According to GW (G0W0@r2SCAN), NbS3-I (P-1) has a computed maximum gap around the Fermi energy of 1.001 eV and a computed HOMO-LUMO gap of 1.001 eV. Experimentally, it has a band gap of 1.0 eV (photoconduction edge).

According to DFT (PBEsol), tetragonal Hf5Zn2Ga (I4/mmm, no. 139) (remark: doubtful: it relaxed to a cell whose proportions differ from the given one's by over 8%) has an average volume per atom of 18.3 Å³/atom.